Computed values

r2SCAN+D3(BJ) gives C7H3F2N (P21/m, no. 11) (at 3 GPa) a volume of 9.7 Å3/atom. Experiment gives C7H3F2N (P21/m) at ambient pressure a volume of 11.80 Å³/atom (172 K, diffraction).
HSE06 hybrid DFT gives Hg2Zn5S4Se3 (R3m, no. 160) a volume of 23.0 Å3/atom.
BEEF-vdW gives TlIrS2 (P63/mmc, no. 194) a volume of 21.4 Å3/atom.
vdW-DF-C09 predicts that Ir2CoPdSi2 (P3m1, no. 156) (-3% biaxial strain in the (0001) plane) has a net spin moment of 0.13 μB per atom.
rev-vdW-DF2 gives BiGaAs2 (R3m, no. 160) (on the lattice of BiSbAs2) a density of states N(E) averaged over approximately E_F ± 0.2 eV of 0.209 states/eV per atom and a Fermi velocity averaged over the Fermi surface of 4.359 10⁵ m/s.
HISS gives CO2 (P42/mnm, no. 136) (at 4 GPa) an effective mass of electrons of 0.88 m₀.
PET-OMat-S (machine-learned potential) predicts that TaPt4Ni4 (I4/mmm, no. 139) has a volume of 13.8 Å3/atom.
rVV10 gives Zn4AtI7 (Cm, no. 8) a formation energy per atom of -0.77 eV atom⁻¹.